First-principles data

[PBE] hexagonal PdBi (space group P63/mmc, No. 194): lowest Γ-point phonon frequency excluding acoustic modes (imaginary reported as negative) = 84.65 1/cm
[PBE+D3(BJ)] hexagonal tungsten disulphide (space group P63/mmc, No. 194), -1.2% biaxial strain parallel to (0001): lowest Γ-point phonon frequency excluding acoustic modes (imaginary reported as negative) = 30.68 1/cm, direction-averaged optical dielectric constant = 11.53, static refractive index n(0) averaged over directions = 3.396 [experiment: unstrained WS2 (3R, R3m): electronic permittivity 6.8 (along c, from reflectance at 0.83 um, at liquid-nitrogen temperature); unstrained WS2 (P63/mmc): refractive index 3.75 (at 1550 nm, in the basal plane, spectroscopic ellipsometry)]